Computed values

| formula | space group | system | method | remark | result | measured |
|---|---|---|---|---|---|---|
| NaInTiF6 | P312 | neutral fluorine vacancy, 27-atom host supercell | HSE06 | doubtful | calculated width of the largest electronic gap close to E_F 2.359 eV | - |
| N2H3I3 | P2_1/m | germanium dopant on a nitrogen site (4-fold site), 1/8 substitution | HSE06+D3(BJ) | - | calculated width of the largest electronic gap close to E_F 0.824 eV; calculated HOMO-LUMO energy gap ΔE_HL 0.135 eV; total magnetic moment per cell 1 Bohr magnetons; max. atomic spin moment m_s 0.313 Bohr magnetons | - |
| ScInGaN3 | P3m1 | - | HSE06 | - | calculated width of the largest electronic gap close to E_F 1.948 eV; calculated HOMO-LUMO energy gap ΔE_HL 1.948 eV | - |
| Chevrel-phase Mo3Te4 | - | - | HSE06 | - | calculated width of the largest electronic gap close to E_F 0.952 eV; calculated HOMO-LUMO energy gap ΔE_HL 0.049 eV | band gap = 0 eV (hR15, a metal, no gap) |
| Ba2LaRuO6 | P-1 | - | HSE06 | not the ground state | calculated width of the largest electronic gap close to E_F 2.229 eV; calculated HOMO-LUMO energy gap ΔE_HL 2.229 eV; max. atomic spin moment m_s 1.903 Bohr magnetons | ordered moment = 1.96 μB (powder, for Ru, neutron diffraction) |
| ZrS2 | P6_3mc | antimony dopant on a zirconium site, 1/8 substitution | HSE06+D3(BJ) | doubtful | calculated width of the largest electronic gap close to E_F 0.508 eV; total magnetic moment per cell 0.500 Bohr magnetons; max. atomic spin moment m_s 0.091 Bohr magnetons | undoped ZrS2 (1T octahedral layered, P-3m1): band gap = 1.68 eV |
| Li6S2Se | C2/m | arsenic dopant on a sulfur site, 1/8 substitution | WC | - | calculated width of the largest electronic gap close to E_F 2.194 eV; calculated HOMO-LUMO energy gap ΔE_HL 0.000 eV | - |
| chalcopyrite MgGeP2 | - | - | HSE06 | - | calculated width of the largest electronic gap close to E_F 2.122 eV; calculated HOMO-LUMO energy gap ΔE_HL 2.122 eV | MgGeP2 (sphalerite, F-43m): band gap = 2.0 eV |
| SrPb2Te3 | C2/m | tin dopant on a lead site, 1/10 substitution | DD-r2SCANH | - | calculated width of the largest electronic gap close to E_F 1.822 eV; calculated HOMO-LUMO energy gap ΔE_HL 1.822 eV | - |
| La2SnO5 | Pbam | phosphorus dopant on an oxygen site (next to 4 La), 1/20 substitution | HSE06 | - | calculated width of the largest electronic gap close to E_F 1.641 eV; calculated HOMO-LUMO energy gap ΔE_HL 1.641 eV; total magnetic moment per cell 1 Bohr magnetons; max. atomic spin moment m_s 0.529 Bohr magnetons | - |
| 3R-CuAlO2 | - | - | HISS | - | calculated width of the largest electronic gap close to E_F 4.426 eV; calculated HOMO-LUMO energy gap ΔE_HL 4.426 eV | - |
| RbSbTe2 | R-3m | selenium dopant on a tellurium site, 1/14 substitution | revTPSS | - | calculated width of the largest electronic gap close to E_F 0.765 eV; calculated HOMO-LUMO energy gap ΔE_HL 0.765 eV | - |
| Al5B2N7 | R3m | silicon dopant on a boron site (site 2 of 2), 12.5% Si substitution | rev-vdW-DF2 | - | calculated width of the largest electronic gap close to E_F 2.399 eV; calculated HOMO-LUMO energy gap ΔE_HL 0.000 eV | - |
| Mg2Cd4SSe5 | Pm | neutral selenium vacancy (site 5 of 5), 48-atom host supercell | GW (G0W0@r2SCAN) | doubtful: the step to a band edge, which was taken from another method's bands, may not hold here | calculated width of the largest electronic gap close to E_F 2.265 eV; calculated HOMO-LUMO energy gap ΔE_HL 2.265 eV | - |
| Hf2TiSiO8 | I-4m2 | - | HSE06 | - | calculated width of the largest electronic gap close to E_F 5.487 eV; calculated HOMO-LUMO energy gap ΔE_HL 5.487 eV | - |
| ordered Ba0.25Ca0.75Se | P6_3/mmc | neutral calcium self-interstitial, 48-atom host supercell | HSE06 | doubtful: the moment doesn't fit the electron count, so bands are partly filled on this k-mesh | calculated width of the largest electronic gap close to E_F 1.550 eV; calculated HOMO-LUMO energy gap ΔE_HL 0.000 eV; total magnetic moment per cell 1.5 Bohr magnetons; max. atomic spin moment m_s 0.078 Bohr magnetons | - |
| BaSrGeO4 | P2_1/m | - | r2SCAN+rVV10 | - | calculated width of the largest electronic gap close to E_F 4.540 eV; calculated HOMO-LUMO energy gap ΔE_HL 4.540 eV | - |
| diamond (C) | - | selenium on a lattice site, 1/54 substitution | HSE06 | doubtful: the moment doesn't fit the electron count, so bands are partly filled on this k-mesh | calculated width of the largest electronic gap close to E_F 4.087 eV; calculated HOMO-LUMO energy gap ΔE_HL 0.000 eV; total magnetic moment per cell 0.987 Bohr magnetons; max. atomic spin moment m_s 0.175 Bohr magnetons | undoped C (diamond, Fd-3m): band gap = 5.3 eV (0 K) |
| orthorhombic CaCl2 | Pnnm | yttrium dopant on a calcium site, 1/8 substitution | HSE06@PBE | - | calculated width of the largest electronic gap close to E_F 5.916 eV; calculated HOMO-LUMO energy gap ΔE_HL 0.965 eV; total magnetic moment per cell 1 Bohr magnetons; max. atomic spin moment m_s 0.377 Bohr magnetons | undoped CaCl2 (Pnnm): band gap = 10.5 eV (single crystal, XPS and quantum yield) |
| InTaO4 | I4_1md | neutral oxygen vacancy (next to 2 In and 1 Ta), 24-atom host supercell | HSE06 | - | calculated width of the largest electronic gap close to E_F 2.545 eV; calculated HOMO-LUMO energy gap ΔE_HL 2.545 eV | - |
| RbScIn2Cl6 | R3 | neutral indium vacancy (site 2 of 2), 30-atom host supercell | HSE06 | - | calculated width of the largest electronic gap close to E_F 1.772 eV; calculated HOMO-LUMO energy gap ΔE_HL 1.206 eV; total magnetic moment per cell 1 Bohr magnetons; max. atomic spin moment m_s 0.385 Bohr magnetons | - |
| Al7P3As4 | P1 | antimony dopant on an arsenic site (site 4 of 4), 1/8 substitution | HSE06 | - | calculated width of the largest electronic gap close to E_F 1.878 eV; calculated HOMO-LUMO energy gap ΔE_HL 1.878 eV | - |
| NaCuS | P6_3/mmc | neutral antisite sodium on the copper sublattice, 24-atom host supercell | r2SCAN+D4 | - | calculated width of the largest electronic gap close to E_F 0.929 eV; calculated HOMO-LUMO energy gap ΔE_HL 0.929 eV | - |
| MgZn3Se3Te | R3m | indium dopant on a zinc site (site 3 of 3), 1/12 substitution | HSE06 | - | calculated width of the largest electronic gap close to E_F 1.587 eV; calculated HOMO-LUMO energy gap ΔE_HL 0.000 eV | - |